{"compound": "CuSrBaAsO", "space_group": "Pm", "method": "r²SCAN+rVV10", "enthalpy of formation [eV per atom]": -1.63}
{"compound": "GaZr3O", "space_group": "Cmcm", "method": "PBEsol", "enthalpy of formation [eV per atom]": -1.47}
{"compound": "GaAlMg5Ca", "space_group": "C2/c", "method": "BEEF-vdW", "remark": "doubtful: it includes the strain energy of another functional's geometry", "enthalpy of formation [eV per atom]": -0.10}
{"compound": "Cd2Zn2Hg2S5Te", "space_group": "P1", "method": "HSE06", "enthalpy of formation [eV per atom]": -0.59}
{"compound": "Co6Pd3PtNi6", "space_group": "Fmm2", "method": "PBEsol", "enthalpy of formation [eV per atom]": 0.03}
{"compound": "ordered Sc0.4Ga0.2Al0.4N", "space_group": "R-3m", "method": "r²SCAN", "enthalpy of formation [eV per atom]": -1.41}
{"compound": "SnRh5", "space_group": "Cmmm", "method": "LDA", "remark": "doubtful: it includes the strain energy of another functional's geometry", "enthalpy of formation [eV per atom]": -0.12}
{"compound": "InCu2IrSc4", "space_group": "R-3m", "method": "HSE06", "remark": "doubtful: it includes the strain energy of another functional's geometry", "enthalpy of formation [eV per atom]": -0.61}
{"compound": "SrCuRhSb2", "space_group": "P4/nmm", "method": "PBEsol", "enthalpy of formation [eV per atom]": -0.60}
{"compound": "Ga2NiY", "space_group": "Cmcm", "method": "HSE06", "enthalpy of formation [eV per atom]": -0.73}
{"compound": "Sc6SiSe3S2", "space_group": "C2/m", "method": "r²SCAN", "enthalpy of formation [eV per atom]": -1.82}
{"compound": "B19 IrW", "space_group": "Pmma", "method": "HSE06", "remark": "doubtful: it includes the strain energy of another functional's geometry", "enthalpy of formation [eV per atom]": -0.33}
{"compound": "MgRh5Zn4", "space_group": "P4/mmm", "method": "r²SCAN", "enthalpy of formation [eV per atom]": -0.44}
{"compound": "Mo3Te2Se4", "space_group": "Cm", "method": "r²SCAN+D3(BJ)", "enthalpy of formation [eV per atom]": -0.59}
{"compound": "ordered Rb0.5Li0.5Br", "space_group": "Immm", "method": "HSE06", "enthalpy of formation [eV per atom]": -1.82}
{"compound": "RuNbO4", "space_group": "I41md", "method": "SevenNet-l3i5 (machine-learned potential)", "enthalpy of formation [eV per atom]": -1.79}
{"compound": "V2Ti2CN3", "space_group": "R-3m", "method": "HSE06", "remark": "doubtful: it includes the strain energy of another functional's geometry", "enthalpy of formation [eV per atom]": -1.22}
{"compound": "Mg3YSc3", "space_group": "P63/m", "method": "PET-OMAD-S (machine-learned potential)", "enthalpy of formation [eV per atom]": -0.01}
{"compound": "NbSn2PtTe8", "space_group": "P2/m", "method": "SCAN+rVV10", "enthalpy of formation [eV per atom]": -0.21}
{"compound": "τ4-Al3FeSi2", "space_group": "Pbcn", "method": "MS-B86bl", "enthalpy of formation [eV per atom]": -0.20}
{"compound": "Ni3PdSr2As4", "space_group": "P-4m2", "method": "r²SCAN", "enthalpy of formation [eV per atom]": -0.74}
{"compound": "ordered Hf0.5Ti1.5Pt9In", "space_group": "I4mm", "method": "r²SCAN", "enthalpy of formation [eV per atom]": -0.84}
{"compound": "Cd4S3Se", "space_group": "Pmn21", "method": "HSE06", "enthalpy of formation [eV per atom]": -0.78}
{"compound": "SrPS4", "space_group": "P-1", "method": "r²SCAN+rVV10", "enthalpy of formation [eV per atom]": -1.14}
{"compound": "ZrHf3Y3LaO14", "space_group": "R-3m", "method": "LAK", "remark": "doubtful: it includes the strain energy of another functional's geometry", "enthalpy of formation [eV per atom]": -3.95}
{"compound": "FrGaP", "space_group": "Immm", "method": "HSE06", "remark": "doubtful: it includes the strain energy of another functional's geometry", "enthalpy of formation [eV per atom]": -0.36}
{"compound": "PdAu4In", "space_group": "C2/m", "method": "PET-MAD-S 1.6 (machine-learned potential)", "enthalpy of formation [eV per atom]": -0.18}
{"compound": "ordered ZrMoSi0.75Ge0.25", "space_group": "Pm", "method": "HSE06", "remark": "doubtful: it includes the strain energy of another functional's geometry", "enthalpy of formation [eV per atom]": -0.78}
{"compound": "InAg2Se2S", "space_group": "Cc", "method": "HSE06", "remark": "doubtful: it includes the strain energy of another functional's geometry", "enthalpy of formation [eV per atom]": -0.29}
{"compound": "Cr3Si-type triniobium aluminide", "method": "LAK", "enthalpy of formation [eV per atom]": -0.26, "expt.": "formation enthalpy -77 kJ/mol (powder, 298 K, Knudsen effusion vapour pressure)"}
{"compound": "Zn6Te5S", "space_group": "P31m", "method": "r²SCAN", "enthalpy of formation [eV per atom]": -0.61}
{"compound": "Fe4CoAl2", "space_group": "R-3m", "method": "LDA", "remark": "doubtful: it includes the strain energy of another functional's geometry", "enthalpy of formation [eV per atom]": -0.31}